DFT-PBEsol gives rhombohedral NaScAg2Cl6 (R3) a volume of 23.2 Å³/atom.
DFT-HSE06 predicts that cubic AuSn2 (Fm-3m) has a volume of 25.4 Å³/atom. In experiments on AuSn2 (Pbca), the volume is 23.88 Å³/atom (diffraction).
DFT (LDA) predicts that tetragonal Ti2CuAl5 (P4/mmm) has a volume of 14.8 Å³/atom.
DFT-r2SCAN gives Cd2SeTe (I-42d) (at 2 GPa) a volume of 30.6 Å³/atom.
PET-OMat-S (machine-learned potential) predicts that tetragonal Fe2CoZn (P4mm) (remark: doubtful: it relaxed to a cell whose proportions differ from the given one's by over 8%) has a volume of 11.9 Å³/atom.
r2SCAN-L gives delafossite CuInO2 a volume of 13.9 Å³/atom. As measured, it has a volume of 13.60 Å³/atom (diffraction).
mBEEF predicts that tetragonal NaAcPH (P4/nmm) has a volume of 20.8 Å³/atom.
DFT-PBEsol gives tetragonal InGaAl2N4 (P-42m) a volume of 11.8 Å³/atom.
DFT-r2SCAN gives monoclinic TaMo5 (P2/m) (+2% [100] uniaxial strain) a volume of 16.1 Å³/atom.
SevenNet-0 (machine-learned potential) predicts that monoclinic LuDyO4 (Cm) (remark: doubtful: it relaxed to a cell whose proportions differ from the given one's by over 8%) has a volume of 12.5 Å³/atom.
DFT (LDA) predicts that monoclinic SnGeSi (C2/m) has a volume of 24.3 Å³/atom.
MS1 predicts that tetragonal Mg4La (I4/m) has a volume of 26.3 Å³/atom.
DFT-HSE06 gives monoclinic Rb2K3NaF6 (C2) a volume of 20.5 Å³/atom.
LAK predicts that trigonal ScAl2Si2 (P-3m1) has a volume of 18.6 Å³/atom.
r2SCAN+SOC gives Cu2Ga2STe3 (C2) (+1% biaxial strain in the (001) plane) a volume of 25.2 Å³/atom.
MS-B86bl gives orthorhombic CaPtPb2O6 (Cmmm) (+1.5% [100] uniaxial strain) a volume of 14.8 Å³/atom.
DFT (LDA) gives MgYPdCu (F-43m) a volume of 17.5 Å³/atom.
r2SCAN+SOC gives BaSrGa2Al2 (P4mm) a volume of 26.4 Å³/atom.
HISS gives monoclinic Au2ZnSnSTe3 (Cm) a volume of 28.7 Å³/atom.
DFT (LDA) predicts that tetragonal CuSc2AsS2 (I-4m2) has a volume of 21.9 Å³/atom.
DFT (LDA) gives triclinic Li2Ca2BrCl5 (P1) a volume of 22.0 Å³/atom.
DFT-HSE06 predicts that tetragonal Zr4AuCu (I422) has a volume of 20.2 Å³/atom.
HISS+SOC predicts that cubic La6LuScO2 (Fm-3m) (-0.5% (001) biaxial strain) has a volume of 27.6 Å³/atom.
DFT-r2SCAN gives stannite-type Cu2HgGeTe4 a volume of 28.7 Å³/atom.
HSEsol predicts that tetragonal Hf3TaV2 (P4mm) has a volume of 18.3 Å³/atom.
DFT-PBEsol predicts that rhombohedral VNbWP3 (R3) has a volume of 14.3 Å³/atom.
DFT-PBEsol gives ScLiZnAl (F-43m) a volume of 15.8 Å³/atom.
DFT-r2SCAN predicts that tetragonal In2TeN (P4/mmm) has a volume of 22.3 Å³/atom.
r2SCAN+rVV10 gives Sc2Hf3N4 (P-3m1) a volume of 12.7 Å³/atom.
r2SCAN+SOC gives tetragonal Tl2CdZnF6 (P4/mmm) (+2.4% (001) biaxial strain) a volume of 16.1 Å³/atom.
MS-PBEl predicts that monoclinic Ti2TaVC2 (Cm) has a volume of 12.8 Å³/atom.
GFN1-xTB (tight binding) gives monoclinic ordered Ge0.125Si0.875 (Cm) (-1.6% (001) biaxial strain) a volume of 21.9 Å³/atom.